Calculated properties

formula	space group	lab value	theory	result
CuAgAuZn	I-4m2	-	r2SCAN	number of electrons in occupied 3d states per Cu atom 9.8; occupied Cu 3d band center relative to the Fermi level -2.64 eV; number of electrons in occupied 4d states per Ag atom 9.9; occupied Ag 4d band center relative to the Fermi level -5.26 eV; number of electrons in occupied 5d states per Au atom 9.8; occupied Au 5d band center relative to the Fermi level -5.05 eV
CsAg2MnCl6	P-1, no. 2	-	r²SCAN+U+rVV10	max. atomic-sphere spin moment m_s 4.47 Bohr magnetons
Y2Ir5InB2	P4/mbm	-	r2SCAN	reflectivity (450 nm) 49 %; reflectivity (550 nm) 51 %; reflectivity (633 nm) 51 %; reflectivity (650 nm) 52 %
PdAlSi	F-43m	-	r2SCAN	C11 170 GPa; C12 127 GPa; C44 44.9 GPa
Rb2Pd2NpSe4	C2/m, no. 12	-	r²SCAN+rVV10	Np-projected spin moment magnitude from a calculation with spin-orbit coupling 2.96 Bohr magnetons
hexagonal MnNiGa	P63/mmc, no. 194	-	r2SCAN	worst-axis ρ_0λ 10.4 ×10⁻¹⁶ Ω m²; current spin polarization 37 %
Ca2MgN	R-3m, no. 166	-	r2SCAN	imaginary part of the dielectric constant due to interband transitions at 0.5 eV 2.6; imaginary part of the dielectric constant due to interband transitions at 0.75 eV 0.85; imaginary part of the dielectric constant due to interband transitions at 1 eV 1.1; imaginary part of the dielectric constant due to interband transitions at 1.25 eV 1.1; imaginary part of the dielectric constant due to interband transitions at 1.5 eV 1.9; imaginary part of the dielectric constant due to interband transitions at 2 eV 8.4
MnPS	Pmn21, no. 31	-	r2SCAN	average Mn Bader charge 1.13 e; average P Bader charge -0.23 e; average S Bader charge -0.90 e
LaY2TaO7	Cmcm	-	r2SCAN	m_h* along a 0.98 m_e; m_h* along c 2.6 m_e; m_h* (∥ b) 3.6 m_e
PdV2Se6	C2/m, no. 12	-	r²SCAN+rVV10	reflectance dip wavelength 570 nm; reflectivity at the dip wavelength 42 %
ZrCr2	I41/amd, no. 141	ZrCr2 (Fd-3m): volume 15.65 Å³/atom (diffraction)	r2SCAN	average volume per atom 16.7 Å3/atom
SnVF4	Cmmm, no. 65	-	r²SCAN+U	average QTAIM atomic volume of Sn 19.4 Å³; average QTAIM atomic volume of V 11.4 Å³; average QTAIM atomic volume of F 15.7 Å³